DFT results

DFT (r2SCAN) predicts that rhombohedral TlAl₃B₄O₁₂ (R32) has a r²SCAN energy gap without spin-orbit interaction of 2.07 eV. DFT (r2SCAN) predicts that monoclinic ZnMg₂O₃ (Cc) has a r²SCAN energy gap without spin-orbit interaction of 3.02 eV. DFT (r2SCAN) gives tetragonal NH₈Cl₅ (I4₁/a) a r²SCAN energy gap without spin-orbit interaction of 6.28 eV. DFT (r2SCAN) predicts that orthorhombic Ca₂BN₂H (Pnma) has a r²SCAN energy gap without spin-orbit interaction of 3.42 eV. DFT (r2SCAN) gives monoclinic copper silver selenide (Cm) a r²SCAN energy gap without spin-orbit interaction of 0.52 eV. DFT (r2SCAN) predicts that Cs2BiPaO6 (Fm-3m) has a r²SCAN energy gap without spin-orbit interaction of 1.32 eV. DFT (r2SCAN) predicts that monoclinic CaBaRb₂Cl₆ (P2₁/c) has a r²SCAN energy gap without spin-orbit interaction of 6.14 eV. DFT (r2SCAN) gives triclinic C₁₄H₁₀N₂O₂ (P1̄) a r²SCAN energy gap without spin-orbit interaction of 1.90 eV. DFT (r2SCAN) gives monoclinic Al₂Si₂O₉H₄ (Cc) a r²SCAN energy gap without spin-orbit interaction of 5.97 eV. DFT (r2SCAN) gives tetragonal Sc₂K₂As₂O (I4/mmm) a r²SCAN energy gap without spin-orbit interaction of 0.12 eV. Experimentally, CdI2 (4-layer polytype, P-3m1) has a band gap of 3.1 eV (film, 150 nm, 295 K, optical absorption). DFT (r2SCAN) predicts that CdI2 (P-3m1) has a r²SCAN energy gap without spin-orbit interaction of 2.68 eV. DFT (r2SCAN) predicts that monoclinic potassium nitrite (Cm) has a r²SCAN energy gap without spin-orbit interaction of 2.99 eV. DFT (r2SCAN) gives Ca2Ga2O2Se3 (P-3m1) a r²SCAN energy gap without spin-orbit interaction of 0.28 eV. DFT (r2SCAN) predicts that rhombohedral Li₄NCl (R3̄m) has a r²SCAN energy gap without spin-orbit interaction of 2.27 eV. DFT (r2SCAN) predicts that orthorhombic SrK₂Br₄ (Pbam) has a r²SCAN energy gap without spin-orbit interaction of 5.06 eV. DFT (r2SCAN) predicts that monoclinic PbCs₂S₂ (P2₁/c) has a r²SCAN energy gap without spin-orbit interaction of 2.06 eV. DFT (r2SCAN) predicts that tetragonal CuBi₂AgO₂Se₂ (P4̄m2) has a r²SCAN energy gap without spin-orbit interaction of 0.65 eV. DFT (r2SCAN) gives rhombohedral Ga₂ScAcO₆ (R3̄) a r²SCAN energy gap without spin-orbit interaction of 3.86 eV. DFT (r2SCAN) gives orthorhombic Al₄SrS₇ (Pmn2₁) a r²SCAN energy gap without spin-orbit interaction of 3.83 eV. DFT (r2SCAN) gives monoclinic C₁₈H₁₆N₂S₃ (C2/c) a r²SCAN energy gap without spin-orbit interaction of 3.48 eV. DFT (r2SCAN) gives orthorhombic HgAg₂SiS₄ (Pmn2₁) a r²SCAN energy gap without spin-orbit interaction of 0.94 eV. DFT (r2SCAN) gives trigonal AgYPbF₆ (P3̄1c) a r²SCAN energy gap without spin-orbit interaction of 3.76 eV. DFT (r2SCAN) predicts that hexagonal Sr₃CoC₃N₃ (P6₃/m) has a r²SCAN energy gap without spin-orbit interaction of 1.24 eV. DFT (r2SCAN) predicts that monoclinic YBaCl₅ (C2/c) has a r²SCAN energy gap without spin-orbit interaction of 4.68 eV. DFT (r2SCAN) gives monoclinic Ga₂CaSiO₆ (C2/c) a r²SCAN energy gap without spin-orbit interaction of 3.77 eV. DFT (r2SCAN) gives orthorhombic potassium difluoroiodate (Pca2₁) a r²SCAN energy gap without spin-orbit interaction of 4.75 eV. DFT (r2SCAN) predicts that orthorhombic AuFrO₂ (Cmcm) has a r²SCAN energy gap without spin-orbit interaction of 1.98 eV. DFT (r2SCAN) gives cubic CdMgRb₂F₆ (Fm3̄m) a r²SCAN energy gap without spin-orbit interaction of 6.04 eV. DFT (r2SCAN) gives C4H3O2N2I (P21) a r²SCAN energy gap without spin-orbit interaction of 3.28 eV. DFT (r2SCAN) gives rhombohedral C₁₆H₁₂I₂ (R3̄m) a r²SCAN energy gap without spin-orbit interaction of 3.37 eV. DFT (r2SCAN) gives orthorhombic InBiS (Pnma) a r²SCAN energy gap without spin-orbit interaction of 0.87 eV. DFT (r2SCAN) gives orthorhombic Ca₉B₂C₄Cl₈ (Cmcm) a r²SCAN energy gap without spin-orbit interaction of 1.62 eV.